1. orthorhombic ScNbSi$_{4}$ (F222), (110) face, film 6.4 angstroms in thickness: PBE electronic density of states near the Fermi level (within about 0.2 eV) 0.668 states/eV per atom
2. cubic niobium(IV) carbide, C-site Cl, 12.5% Cl-doped: PBEsol electronic density of states near the Fermi level (within about 0.4 eV) 0.438 states/eV per atom
3. orthorhombic Ti$_{3}$MoSi$_{8}$ (Imm2): PBE a-axis lattice constant 3.526 Å, b 7.159 Å, lattice constant c 13.57 Å
4. monoclinic Cd$_{3}$TeSe$_{2}$ (Cm): HSE06@PBE calculated electronic band gap 1.1 eV
5. LaGaO$_{3}$ (lanthanum gallium oxide), (100) thin film, about 8 Å thick, with selenium in place of the outermost oxygen: PBEsol+D3(BJ) E$_{vac}$ − E$_{CBM}$ 4.9 eV
6. monoclinic Al$_{4}$GeO$_{8}$ (C2/m), (001) face, film 7.6 angstroms in thickness: r²SCAN mean NN distance 1.778 Å, slab thickness between the outermost nuclei 6.704 Å, minimum distance between any two atoms 1.714 Å
7. orthorhombic CaF$_{2}$ (calcium difluoride) (Pmc2$_{1}$), (010) face, film 16.7 angstroms in thickness: HSE06@PBE ionization potential 9.7 eV [measured: CaF2 (Fm-3m): ionisation energy 11.96 eV (printed as work function, Fermi energy plus half the gap)]
8. In3AlO6 (R3), Cd substituting for In (site 1 of 3), 1 in 12: LDA (remark: doubtful: it includes the strain energy of another functional's geometry) substitution energy E$_{sub}$ 3.1 eV
9. tetragonal NiFe (P4/nmm), (100) face, film 5.0 angstroms in thickness: PBE calculated electronic band gap 0.0 eV
10. rock-salt lanthanum monophosphide (Fm$\bar{3}$m), La-site Sr, substituted fraction x = 1/16: AM05 (remark: doubtful) electronic density of states near the Fermi level (within about 0.4 eV) 0.240 states/eV per atom
11. rhombohedral Zr$_{3}$PtS$_{8}$ (R$\bar{3}$m), neutral O in an interstitial position, periodic cell with 24 atoms: PBEsol net spin magnetisation per cell 1.926 μ_B, largest atomic spin magnetic moment 1.025 μ_B
12. orthorhombic ScGaN$_{2}$ (Pmn2$_{1}$): AM05 (remark: doubtful: it includes the strain energy of another functional's geometry) formation enthalpy -1.2 eV/atom
13. Cu2Al3, (010) film, about 9 Å thick ({331} on the underlying cubic axes): PBEsol a-axis lattice constant 2.801 Å, b 11.29 Å, mean NN distance 2.508 Å, height difference Δz between the highest and lowest atoms 7.883 Å
14. cubic potassium silicofluoride, neutral H in an interstitial position, periodic cell with 36 atoms: PBEsol (remark: doubtful) largest atomic spin magnetic moment 0.741 μ_B
15. HfNbCrN3 (P3m1): PW91 electronic density of states near the Fermi level (within about 0.4 eV) 0.281 states/eV per atom
16. trigonal Pt$_{2}$SSe$_{2}$Te (P3m1), neutral Pt vacancy (next to 3 S and 3 Te), 24-atom supercell, referenced to the pure elements: PET-OMat-S (machine-learned potential) (remark: doubtful: it includes the strain energy of another functional's geometry) E$_{form}$ 2.5 eV
17. Ta2Nb3N5 (Amm2): PET-MAD-S 1.6 (machine-learned potential) formation enthalpy -1.4 eV/atom
18. cubic boron nitride: MS2 (remark: doubtful: it includes the strain energy of another functional's geometry) formation enthalpy -1.3 eV/atom [measured: formation enthalpy -266.9 kJ/mol, or -1.383 eV/atom (powder, 298.15 K, fluorine bomb calorimetry)]
19. orthorhombic TiCrO$_{4}$ (Pmn2$_{1}$), (100) face, film 4.4 angstroms in thickness: r²SCAN (remark: doubtful: it includes the strain energy of another functional's geometry) surface energy σ 1.4 J/m²
20. A15 triniobium germanide (Pm$\bar{3}$n), Nb-site Mo, substituted fraction x = 1/24: r²SCAN (remark: doubtful) electronic density of states near the Fermi level (within about 0.4 eV) 0.913 states/eV per atom
21. 2H-LiNbS2 (P63/mmc), neutral Nb vacancy, 32-atom cell, from the pure elements: PBEsol E$_{form}$ 5.3 eV
22. orthorhombic In$_{2}$SeS (Pmn2$_{1}$), (100) face, film 4.1 angstroms in thickness: PBE surface energy σ 0.2 J/m²
23. In3P2Sb (P2), neutral P vacancy (site 2 of 3), 24-atom cell, from the pure elements: PBE E$_{form}$ 1.9 eV
24. monoclinic Si$_{5}$C$_{2}$Ge$_{3}$ (Cm), neutral Ge vacancy (site 2 of 3), periodic cell with 30 atoms: optB88-vdW electronic density of states near the Fermi level (within about 0.4 eV) 0.163 states/eV per atom